DFT results

Calculations on orthorhombic As1 Cl1 Ga2 (No. 31) (under biaxial strain of +2% in the (001) plane, other dimensions fixed) with HSE06@PBE yield a calculated minimum vertical band gap of 1.348 eV.

Calculations on K2Hg3Ge2Se8 (C2) with PBE yield a mh* (harmonic average over directions) of 1.052 m₀.

Calculations on Co2PtNi (Pmmm) with PBEsol yield a volume of 11.7 Å3/atom.

Calculations on trigonal Cd1 Pb1 Te2 (No. 156) with PBEsol+D3(BJ) yield a volume of 38.5 Å3/atom.

With LDA, we obtain for orthorhombic As1 Ga1 In1 P1 (No. 25) (ε_biax = -0.75% in the (001) plane) an energy difference ΔE with respect to the unstrained lattice of 0.895 meV/atom and a mean biaxial stress (tension positive) of -0.813 GPa.

With PBE, we obtain for In7GaAsSb7 (R3m) (-1.2% uniaxial strain along [0001]) an energy difference ΔE with respect to the unstrained lattice of 1.013 meV/atom and a uniaxial stress (+ tensile, − compressive) of -0.740 GPa.

Calculations on cubic Au (No. 229) with r2SCAN yield a volume of 17.6 Å3/atom. In experiments on Au (Fm-3m), the volume is 16.88 Å³/atom (293 K, diffraction).

With HSE06, we obtain for orthorhombic O4 Pb1 Ti1 (No. 65) a calculated minimum vertical band gap of 2.351 eV.

Calculations on hexagonal Cr1 N2 Nb1 (No. 187) with LAK yield a density of states N(E) averaged over approximately EF ± 0.2 eV of 0.501 states/eV per atom, a Fermi-surface average of vF of 1.839 10⁵ m/s, a DOS spin polarization near EF of 84.87 % and a largest on-site spin moment of 1.099 Bohr magnetons.

With PBEsol, we obtain for hexagonal Co6 Nb1 W1 (No. 187) (ε_biax = -2.4% in the (0001) plane) a strain perpendicular to the (0001) plane of 1.556 %.

Calculations on wurtzite Si₀.₅Ge₀.₅ (ε_biax = +1.2% in the (112̄0) plane) with LDA yield an energy difference ΔE with respect to the unstrained lattice of 3.604 meV/atom and a mean biaxial stress (tension positive) of 2.225 GPa.

With r2SCAN, we obtain for orthorhombic Cr1 Mg2 Mn2 O8 (No. 31) a magnetic moment of 0.62 μB per atom.

With MACE-MPA-0 (machine-learned potential), we obtain for rhombohedral Ge2 O6 Sn1 Zr1 (No. 160) (ε_biax = -1% in the (101̄0) plane) an energy difference ΔE with respect to the unstrained lattice of 1.310 meV/atom and a mean biaxial stress (tension positive) of -1.456 GPa.

With PET-MAD-S 1.6 (machine-learned potential), we obtain for tetragonal Cu6 Nb1 Ta1 Te8 (No. 111) (ε_biax = +1.6% in the (110) plane) an energy difference ΔE with respect to the unstrained lattice of 2.735 meV/atom and a mean biaxial stress (tension positive) of 0.991 GPa.

Calculations on orthorhombic Ca1 O6 Sn2 Sr1 (No. 44) with rigid-ion Morse (force field) yield an incompressibility of 158 GPa.

With PBEsol, we obtain for tetragonal ordered HgS₀.₅Te₀.₅ (No. 115) (under uniaxial strain of +1% in the [001] direction) an energy difference ΔE with respect to the unstrained lattice of 0.210 meV/atom and a uniaxial stress (+ tensile, − compressive) of 0.241 GPa.